First-principles data

LiMgHgAs (F-43m) by HSE06 → V/N 19.2 Å³ per atom
Ni4Zn3Al (I4/mmm), at a pressure of 2.5 GPa by HSE06 → V/N 11.6 Å³ per atom
CaCd2PdPt (Cmcm) by PBEsol → V/N 21.0 Å³ per atom
Mo4SnPN2 (P-6m2) by MACE-MPA-0 (machine-learned potential) (remark: doubtful: it relaxed to a cell whose proportions differ from the given one's by over 8%) → V/N 13.7 Å³ per atom
B2 VRu (Pm-3m) by LDA → V/N 12.8 Å³ per atom [observed: volume 13.37 Å³/atom (diffraction)]
MgCd5S4Te2 (P1) by r2SCAN → V/N 27.9 Å³ per atom
Cs2LiInCl6 (Fm-3m) by PBEsol → V/N 26.7 Å³ per atom [observed: Cs2LiInCl6 (R-3m): volume 28.02 Å³/atom (diffraction)]
TiNbMoAl (P4mm) by HSE06 → V/N 16.3 Å³ per atom
Ba6AlGaO10 (I-42m) by vdW-DF3-opt2 → V/N 17.1 Å³ per atom
BaHgAsH (P4/nmm), -0.5% biaxial strain parallel to (001) by HSE03 (remark: doubtful: it relaxed to a cell whose proportions differ from the given one's by over 8%) → V/N 23.1 Å³ per atom
Sn2Cd4SeTe5 (P3m1) by PBEsol → V/N 27.4 Å³ per atom
MoP (P6_3/mmc) by PET-OMAD-S (machine-learned potential) → V/N 14.1 Å³ per atom [observed: MoP (P-6m2): volume 14.35 Å³/atom (diffraction)]
V2Pd5Pt (I4/mmm) by vdW-DF2 (remark: not the ground state) → V/N 16.2 Å³ per atom
MgPd5 (Cmmm), -1.2% biaxial strain parallel to (001) by EAM (force field) → V/N 15.5 Å³ per atom
InBN2 (P-4m2) by PBEsol → V/N 9.9 Å³ per atom
In6As5N (P31m), +1% biaxial strain parallel to (10-10) by GFN1-xTB (tight binding) → V/N 25.8 Å³ per atom
Mg3Y2Sc (P4/mmm) by MACE-MPA-0 (machine-learned potential) → V/N 26.2 Å³ per atom
RbMgBi (P4/nmm), -0.75% biaxial strain in the (110) plane by r2SCAN → V/N 35.6 Å³ per atom
MgTiRuIr (F-43m) by r2SCAN → V/N 14.5 Å³ per atom
Be4Te3O (P-43m) by AM05 → V/N 17.4 Å³ per atom
Rb2TaSCl5 (I4mm) by OFR2 → V/N 27.0 Å³ per atom
Hf2Mn3Ga (R-3m) by mBEEF → V/N 14.0 Å³ per atom
Mg2SbAsO6 (Cmcm) by mBEEF → V/N 13.1 Å³ per atom
Al6Si5 (R-3c), -0.8% biaxial strain parallel to (0001) by MACE-MPA-0 (machine-learned potential) → V/N 19.2 Å³ per atom
HfZrGe2As2 (P4mm) by vdW-DF-cx → V/N 18.5 Å³ per atom
ZrSe5 (Cmcm), -2.4% strain applied along the [001] axis by optPBE-vdW → V/N 27.2 Å³ per atom
MnP-type PdSi (Pnma) by HSE03 → V/N 14.7 Å³ per atom [observed: volume 14.65 Å³/atom (diffraction)]
YHf2N3 (P-3m1), -1% strain applied along the [0001] axis by r2SCAN → V/N 12.4 Å³ per atom
Al3Ge (Fm-3m) by PET-OMat-S (machine-learned potential) → V/N 17.6 Å³ per atom
Cu2AgVTe4 (P-42m) by PET-OMAD-S (machine-learned potential) → V/N 26.6 Å³ per atom
LaAuN (P4/nmm) by PBEsol → V/N 17.7 Å³ per atom
CdI2-type ZrTe2, +3% strain applied along the [11-20] axis by rVV10 → V/N 31.8 Å³ per atom